Calculated properties

antifluorite Mg2Sn (Fm-3m), at 4 GPa by GW (G₀W₀@PBE) => computed smallest valence-to-conduction band gap at the same k-point 2.389 eV; vs experimental value: Mg2Sn (Fm-3m) at ambient pressure: smallest direct gap = 1.2 eV
3C-SiC by GW (G₀W₀@LDA) => computed smallest valence-to-conduction band gap at the same k-point 5.699 eV; vs experimental value: smallest direct gap = 6.0 eV (cubic, 300 K)
CsNbWO6 (Imma, No. 74), +4.5% (100) biaxial strain by r²SCAN => computed smallest valence-to-conduction band gap at the same k-point 3.161 eV
Mg3B2Se6 (Pnnm, No. 58) by HSE06@PBE => computed smallest valence-to-conduction band gap at the same k-point 2.369 eV
Pb2ZrHfO6 (Fm-3m, No. 225) by LDA => computed smallest valence-to-conduction band gap at the same k-point 2.306 eV
TiO2 (Fd-3m), at 1.5 GPa by HSE => computed smallest valence-to-conduction band gap at the same k-point 4.699 eV; vs experimental value: TiO2 (anatase, I41/amd) at ambient pressure: smallest direct gap = 3.5 eV
SiO2 (I4_1/amd, No. 141), under uniaxial strain of -2.4% in the [100] direction by HSE06@PBE => computed smallest valence-to-conduction band gap at the same k-point 8.671 eV; vs experimental value: unstrained SiO2 (P42/mnm): optical gap = 8.75 eV (single crystal, 290 K, optical absorption threshold)
Ga6Al2TeSe7 (P3m1, No. 156), +1% (10-10) biaxial strain by LDA => computed smallest valence-to-conduction band gap at the same k-point 0.393 eV
Al4Sb3As (P3m1) by GGA-PBE => computed smallest valence-to-conduction band gap at the same k-point 0.224 eV
Ba2ZrTiO6 (P4mm, No. 99) by r²SCAN => computed smallest valence-to-conduction band gap at the same k-point 2.854 eV
ordered AlAs0.5P0.5 (P-4m2, No. 115), under uniaxial strain of +1.5% in the [001] direction by PBE0@PBE => computed smallest valence-to-conduction band gap at the same k-point 2.794 eV
CdZnNb2S7 (C2, No. 5) by HSE06@PBE => computed smallest valence-to-conduction band gap at the same k-point 1.649 eV
ordered Si0.5Ge0.5 (C2/m, No. 12) by PBE0@PBE => computed smallest valence-to-conduction band gap at the same k-point 1.806 eV
ordered Sn0.5Si0.5O2 (Cmmm, No. 65), +6.75% shear, axes [100] and [010] by GGA-PBE => computed smallest valence-to-conduction band gap at the same k-point 2.225 eV
cubic SrHfO3 (Pm-3m) by SCAN => computed smallest valence-to-conduction band gap at the same k-point 4.558 eV; vs experimental value: SrHfO3 (Pnma): band gap = 6.1 eV (film, spectroscopic ellipsometry)
K2Ag2SeTe (P4mm, No. 99) by GGA-PBEsol => computed smallest valence-to-conduction band gap at the same k-point 0.506 eV